Simulation summary

We ran r2SCAN on Fe₃Te (space group P-3m1) (remark: the magnetic order is undecided) and found that its magnetization M is 0.0 μ_B/atom.
When KTeO3 (space group Fm-3m) is calculated with r²SCAN+rVV10, the magnetization M is 0.0 μ_B/atom.
We ran r²SCAN+rVV10 on Rb₂SnSb₂ (space group Ibam) and found that its magnetization M is 0.0 μ_B/atom.
When LiNiFe4O8 (space group R3m) is calculated with r²SCAN+U, the magnetization M is 0.5 μ_B/atom.
We ran r2SCAN on ScZrNi₂ (space group Amm2) and found that its magnetization M is 0.0 μ_B/atom.
When Nb₂I₇Br (space group Cm) is calculated with r²SCAN+D4, the magnetization M is 0.0 μ_B/atom.
When lithium osmate (space group R-3) is calculated with r2SCAN, the magnetization M is 0.0 μ_B/atom.
We ran PBE on Pu₃Ru (space group Pnma) and found that its magnetization M is 4.2 μ_B/atom.
Experimentally, CuCr2Se3Cl (spinel, Fd-3m) has a saturation moment per atom of 0.629 μB. When CuCr₂Se₃Cl (space group P4₁) is calculated with r2SCAN, the magnetization M is 0.9 μ_B/atom.
We ran r2SCAN on Ba₃Ag₂AuBi₃ (space group P-62m) and found that its magnetization M is 0.0 μ_B/atom.
We ran PBE on SrP₂O₃N₂ (space group Pmn2₁) and found that its magnetization M is 0.0 μ_B/atom.
When ScFe2 (P63/mmc) is measured, the net moment is 0.773 μB/atom (at 4 K, from magnetisation isotherms, on a powder). When ScFe2 (space group Fd-3m) is calculated with PBE, the magnetization M is 0.9 μ_B/atom.
We ran r2SCAN on Sr₂Ag₂ZrS₅ (space group C2/m) and found that its magnetization M is 0.0 μ_B/atom.
We ran PBE on CsAuI2Cl (space group I4/mmm) and found that its magnetization M is 0.0 μ_B/atom.
We ran r2SCAN on SrRuZnP2 (space group P4/nmm) and found that its magnetization M is 0.0 μ_B/atom.
Measurements on CuCr2Te4 (Fd-3m) find a saturation moment per atom of 0.71 μB (approximate value). When CuCr2Te4 (space group Fd-3m) is calculated with r²SCAN+rVV10, the magnetization M is 0.8 μ_B/atom.